Calculated properties

In experiments on GeO2 (P3221), the band gap is 6.6 eV (hexagonal, quartz type). Within HSE03, α-quartz GeO2 is found to have a theoretical min. direct gap of 4.894 eV. In the lab, ZnSe (F-43m) shows a band gap of 2.58 eV (298 K, direct). Within r2SCAN+rVV10, tetragonal ZnSe [#129] is found to have a theoretical min. direct gap of 1.967 eV. In the lab, KCuZrS3 (Cmcm) shows an optical gap of 1.4 eV (at an unstated temperature, by diffuse reflectance, on a powder). Within PBE, orthorhombic KCuZrS3 [#63] is found to have a theoretical min. direct gap of 0.626 eV. Sr2HgGa2O6 [R-3m] (on the lattice of Ba2HgGa2O6) was studied in PBEsol, where its theoretical min. direct gap equals 0.566 eV. trigonal GaBP2 [#156] was studied in HSE06@PBE, where its theoretical min. direct gap equals 1.762 eV. A two-dimensional crystal of W2MoS3Se3 (+2.4% in-plane uniaxial strain perpendicular to the shortest lattice vector, other dimensions fixed) was studied in HSE06@PBE, where its theoretical min. direct gap equals 2.191 eV. Within PBE+D3, monoclinic CO2 [#5] is found to have a theoretical min. direct gap of 7.636 eV. tetragonal Pb3GeS2Te2 [#123] was studied in PBE (remark: doubtful: the gap is so narrow that the bands may be crossed or inverted), where its theoretical min. direct gap equals 0.042 eV. trigonal Lu2Ge2O5 [#164] (under 4.5 GPa) was studied in PBEsol, where its theoretical min. direct gap equals 0.655 eV. monoclinic Ga3AlP3As [#8] was studied in GLLB-SC, where its theoretical min. direct gap equals 2.540 eV. orthorhombic PbSO4 [#31] was studied in HSE03, where its theoretical min. direct gap equals 5.378 eV. Experiment gives unstrained SiC (cubic, F-43m) a smallest direct gap of 6.0 eV (300 K). Within LDA, 4H-SiC (-1% (0001) biaxial strain) is found to have a theoretical min. direct gap of 3.291 eV. rhombohedral ScInAl2O6 [#146] was studied in GW (G0W0 from PBE), where its theoretical min. direct gap equals 5.324 eV. Within mBJ, tetragonal Ca2ScNbO6 [#123] is found to have a theoretical min. direct gap of 2.350 eV. Within HSE06, Bi2Sc2Se3Te3 [Cm] is found to have a theoretical min. direct gap of 0.871 eV. rhombohedral Cd2SnGeO6 [#146] was studied in PBE0, where its theoretical min. direct gap equals 3.228 eV. rhombohedral NaLiNb2O6 [#146] was studied in PBEsol, where its theoretical min. direct gap equals 3.156 eV. Within HSE06@PBE, CsRbFCl [P4/mmm] is found to have a theoretical min. direct gap of 6.339 eV. tetragonal InAl2As3 [#119] was studied in PBE, where its theoretical min. direct gap equals 1.060 eV. Within PBEsol, BiSbS3 [C2] (+1% biaxial strain in the (001) plane) is found to have a theoretical min. direct gap of 1.189 eV. Within r²SCAN, cubic Ba2ZrTiO6 [#225] (under 2.5 GPa) is found to have a theoretical min. direct gap of 2.856 eV. tetragonal Ca5OSe4 [#139] (under 8 GPa) was studied in optB88-vdW, where its theoretical min. direct gap equals 1.735 eV. Within r²SCAN, cubic perovskite PbZrO3 (optimization started from an orthorhombic Pmmm cell) is found to have a theoretical min. direct gap of 2.882 eV. Within PBE0@PBE, rhombohedral Zr3Si3N8 [#146] (uniaxially strained by +1% along [0001], zero transverse strain) is found to have a theoretical min. direct gap of 4.457 eV. Within PBE0@PBE, tetragonal Ge5SiN8 [#82] ((001) biaxial strain, ε_∥ = +2.4%, ε_⊥ = 0) is found to have a theoretical min. direct gap of 3.937 eV. Within GFN1-xTB (tight binding), trigonal W2Mo2S7Se [#156] is found to have a theoretical min. direct gap of 1.272 eV. orthorhombic SnGeSi2O8 [#65] (+0.8% (001) biaxial strain) was studied in HSE03, where its theoretical min. direct gap equals 3.647 eV. Within vdW-DF2, trigonal Mo2SeTe3 [#156] (-2% uniaxial strain parallel to [0001]) is found to have a theoretical min. direct gap of 0.631 eV. orthorhombic LiAuO [#70] (uniaxially strained by -2.25% along [100], zero transverse strain) was studied in HSE06@PBE, where its theoretical min. direct gap equals 1.262 eV. Within PBE+D2, trigonal B6Sb5N [#157] is found to have a theoretical min. direct gap of 0.627 eV. rhombohedral NaCuTa2O6 [#146] (under 2 GPa) was studied in PBE, where its theoretical min. direct gap equals 0.850 eV. Within MS2, trigonal HfSnS3Se [#156] is found to have a theoretical min. direct gap of 1.810 eV.